Computed values

SnGe (I4̄m2, No. 119) by GFN1-xTB (tight binding) -> volume 20.0 Å³/atom
BiSb₃Te₆ (Pm, No. 6) by MACE-MPA-0+D3(BJ) (machine-learned potential) -> volume 32.2 Å³/atom
Sc₄AlInN₆ (Pm, No. 6) by PBEsol -> volume 10.9 Å³/atom
rutile SnO2 (P42/mnm) by MACE-MPA-0+D3(BJ) (machine-learned potential) -> volume 12.3 Å³/atom [experiment: volume 11.91 Å³/atom (diffraction)]
CaZn₂Pd₃ (P6/mmm, No. 191) by PBE -> volume 18.2 Å³/atom
PdNiAlBi (Pmn2₁, No. 31) by MACE-MPA-0 (machine-learned potential) -> volume 17.4 Å³/atom
Mg₃Zn₂O₅ (C2/m, No. 12) by PBE -> volume 9.8 Å³/atom
scheelite-type yttrium orthoarsenate by PET-MAD-S 1.6 (machine-learned potential) -> volume 11.7 Å³/atom [experiment: YAsO4 (I41/amd): volume 12.40 Å³/atom (diffraction)]
ZrTiP₂Cl₂ (Pm, No. 6) by MACE-MPA-0+D3(BJ) (machine-learned potential) -> volume 23.1 Å³/atom
K₂AgBi (Cmcm, No. 63) by PBE -> volume 36.9 Å³/atom [experiment: K2AgBi (C2221): volume 35.01 Å³/atom (diffraction)]
fcc nickel by PBEsol -> volume 10.4 Å³/atom [experiment: volume 10.94 Å³/atom (diffraction)]
NiAl₆ (R3̄m, No. 166) by EAM (force field) -> volume 15.2 Å³/atom